Calculated properties

InGa6P4Sb3 (space group Cm) by HSE06 -> calculated electronic band gap 0.74 eV
body-centered cubic V, (111) facet, d_slab = 3.4 Å by HSE12 -> calculated electronic band gap 0.00 eV; vs measured: bulk V (Im-3m): band gap = 0 eV (a metal, no gap)
Sc2InAlN4 (space group P4/mmm) by HSE06 -> calculated electronic band gap 1.99 eV
CsO3Br (space group R3m), (11-20) facet, d_slab = 16.1 Å by HSE06 -> calculated electronic band gap 6.04 eV
Ag3Cu4 (space group I4/mmm), (100) facet, d_slab = 7.1 Å by HSE12s -> calculated electronic band gap 0.00 eV
Fe3RhCo2 (space group P4/mmm), (110) surface, 4.0 Å film by HSE06 -> calculated electronic band gap 0.00 eV
Ba2Sr7, (10-11)-cut slab, approximately 10 Å thick, {811} in cubic notation, with yttrium replacing the outermost strontium by HISS -> calculated electronic band gap 0.00 eV
Zr4FeGa (space group P4/mcc), (110) facet, d_slab = 4.6 Å by r²SCAN -> calculated electronic band gap 0.00 eV
Sn2GeSi3N8 (space group Cc) by LDA -> calculated electronic band gap 2.45 eV
Cd4SnS3Te2 (space group R3m), (11-20) facet, d_slab = 4.1 Å by BEEF-vdW -> calculated electronic band gap 1.99 eV
NaAuPbSe2 (space group P2/c) by HSE06 -> calculated electronic band gap 1.44 eV
Hf2ZrS4Se2 (space group Cm), 2D slab, 2 ML by HSE06+D3 -> calculated electronic band gap 1.55 eV
CoNi4Si10 (space group I4/m), (100) surface, 8.5 Å film by vdW-DF-C09 -> calculated electronic band gap 0.00 eV
Mg3Y3CuZn2 (space group P-62m), (10-10) surface, 12.8 Å film by HISS -> calculated electronic band gap 0.00 eV
SrLaGaO4 (space group I4mm), (100) surface, 5.8 Å film by r²SCAN -> calculated electronic band gap 2.66 eV
BaAg5Ga2 (space group Immm), (010) facet, d_slab = 11.3 Å by HSE06 -> calculated electronic band gap 0.00 eV
AuAsTe4 (space group C2/m), (010) surface, 6.3 Å film by PBEsol -> calculated electronic band gap 0.00 eV
Hf2PbC MAX phase, (11-20) facet, d_slab = 8.3 Å by HSE06 -> calculated electronic band gap 0.00 eV
TaNbW2 (space group Fm-3m), (110) surface, 11.3 Å film by HSE06 -> calculated electronic band gap 0.00 eV
HfPd6Zn5 (space group Cmmm), (010) facet, d_slab = 18.1 Å by PBEsol -> calculated electronic band gap 0.00 eV
Tl2LiAgIBrCl2 (space group Pmm2) by vdW-DF-C09 -> calculated electronic band gap 1.77 eV
RhCu5 (space group C2/m), (010) facet, d_slab = 3.6 Å by r²SCAN -> calculated electronic band gap 0.00 eV
SnTeS4 (space group C2/m), 2D slab, 5 ML by HSE06+D3 (remark: doubtful: the cell may not be fully relaxed) -> calculated electronic band gap 1.23 eV
RhNiCuGa (space group F-43m) by HSE06 -> calculated electronic band gap 0.00 eV